Calculations on LaFeSb2 (space group P4/nmm) with mBEEF (remark: not the ground state; doubtful) yield an electronic DOS in a window of about ±0.2 eV centered on the Fermi energy of 0.673 states/eV per atom.
Calculations on YSc2InN4 (space group P4/mmm) with DFT (PBEsol) (remark: doubtful: two programs disagree under PBEsol) yield a frequency of the lowest Γ-point optical mode (negative values denote imaginary frequencies) of -93.79 cm⁻¹.
With vdW-DF2, we obtain for AlB2-type yttrium diboride an electronic DOS in a window of about ±0.4 eV centered on the Fermi energy of 0.336 states/eV per atom, a direction-averaged Drude plasma frequency of 4.956 eV, a basal-plane Drude plasma energy ħω_p of 5.072 eV, an unscreened plasma frequency along c of 4.714 eV, a (ρλ)_avg over directions of 12.29 10⁻¹⁶ Ω m² and a ρ0λ within the basal plane of 11.43 10⁻¹⁶ Ω m².
With MACE-MPA-0 (machine-learned potential), we obtain for MoVRuC (space group P-3m1) a bulk modulus K of 199 GPa.
Calculations on Mg3GeN (space group Pm-3m) with N12 yield an electronic DOS in a window of about ±0.2 eV centered on the Fermi energy of 0.542 states/eV per atom.
Calculations on Mg3ZrRh4 (space group R-3m) with DFT (r2SCAN) yield an electronic DOS in a window of about ±0.2 eV centered on the Fermi energy of 0.393 states/eV per atom.
Calculations on BaPdGa (space group P-6m2) with hybrid DFT (HSE06) yield a calculated energy band gap of 0.00 eV.
Calculations on BaSrScNbO6 (space group Cm) with DFT (r2SCAN) (remark: doubtful) yield a hole effective mass mh* harmonically averaged over directions of 1.819 m₀.
Calculations on In3Ga5P2As6 (space group R3m) with r²SCAN+rVV10 yield a volume per atom of 23.9 A^3/atom.
Calculations on NaInH4 (space group Cmcm) with DFT (PBEsol) yield a bulk modulus K of 14 GPa.
With r²SCAN+D4+SOC, we obtain for CdHg3Se4 (space group I-42m) a calculated energy band gap of 0.00 eV.
With DFT (PBEsol), we obtain for magnesium titanium trioxide perovskite (space group Pnma) an average high-frequency dielectric constant of 6.215 and a zero-frequency electronic refractive index (directional average) of 2.493. In experiments on MgTiO3 (geikielite (hexagonal), R-3), the refractive index is 2.19 (mean index).
Calculations on Sr5Se4Te (space group I4/m) with r²SCAN+rVV10 yield a volume per atom of 31.7 A^3/atom.
Calculations on Sr4SSe3 (space group R-3m) with rev-vdW-DF2 (remark: doubtful: it includes the strain energy of another functional's geometry) yield a heat of formation of -2.18 eV/atom.
With SevenNet-l3i5 (machine-learned potential), we obtain for ScSbNi2O6 (space group R3) (-1.5% biaxial strain in the (11-20) plane, other dimensions held) (remark: not the ground state) a frequency of the lowest Γ-point optical mode (negative values denote imaginary frequencies) of 160.0 cm⁻¹.
With DFT (PBEsol), we obtain for Hf4Ga2CN (space group P-3m1) (on the lattice of Ti4Ga2CN) a calculated energy band gap of 0.00 eV.
Calculations on Lu4InGaN6 (space group P2/m) with DFT (PBEsol) (remark: without LO-TO splitting) yield a highest Γ-point phonon frequency of 602 cm⁻¹.
With DFT-LDA, we obtain for hexagonal magnesium diboride an electronic DOS in a window of about ±0.4 eV centered on the Fermi energy of 0.225 states/eV per atom, a direction-averaged Drude plasma frequency of 7.199 eV, a basal-plane Drude plasma energy ħω_p of 7.321 eV, an unscreened plasma frequency along c of 6.950 eV, a (ρλ)_avg over directions of 8.761 10⁻¹⁶ Ω m² and a ρ0λ within the basal plane of 8.169 10⁻¹⁶ Ω m². Experimentally, it has a plasma energy of 6.3 eV (roughly, along c, from the spectral weight below 1.7 eV, at room temperature, by ellipsometry and reflectivity, on a single crystal) and a plasma energy of 6.3 eV (in the basal plane, 295 K, ellipsometry and reflectivity).
Calculations on Cd2CuInS4 (space group I-42m) with DFT (r2SCAN) yield a ρ of 4.750 g cm⁻³, a ⟨dNN⟩ of 2.398 Å, an a-axis length of 5.680 Å, a cell parameter along the c axis of 11.52 Å and a mean distance d_avg of the 4 nearest atoms from the Cd site of 2.540 Å.
With hybrid DFT (HSE06), we obtain for FrRuF6 (space group R-3) a ρ of 4.450 g cm⁻³, a ⟨dNN⟩ of 2.032 Å, an a-axis length of 8.216 Å, a cell parameter along the c axis of 8.389 Å and a mean distance d_avg of the 6 nearest atoms from the Ru site of 1.856 Å.
Calculations on corundum-type indium sulphide ((10-10) biaxial strain, ε = -0.5%) with DFT (PBEsol) yield a calculated minimum direct band gap of 0.705 eV. Experiment gives unstrained In2S3 (β, tetragonal, spinel type, I41/amd) a smallest direct gap of 2.03 eV.
With hybrid DFT (HSE06), we obtain for Ca3Zn (space group P-6m2) an electronic DOS in a window of about ±0.2 eV centered on the Fermi energy of 0.853 states/eV per atom, a polycrystalline shear modulus in the Voigt-Reuss-Hill approximation of 5.91 GPa, an aggregate Young's modulus Y (VRH) of 16.10 GPa, a single-crystal elastic constant C11 of 23.86 GPa, a single-crystal elastic constant C12 of 18.77 GPa and a single-crystal elastic constant C13 of 12.61 GPa.
Calculations on zinc(II) sulfide (space group P3m1) ((10-10) biaxial strain, ε = +1%) with Stillinger-Weber (force field) yield a frequency of the lowest Γ-point optical mode (negative values denote imaginary frequencies) of 23.01 cm⁻¹.
With DFT-LDA, we obtain for B7N4P3 (space group I-4m2) (remark: doubtful: it includes the strain energy of another functional's geometry) a heat of formation of -0.83 eV/atom.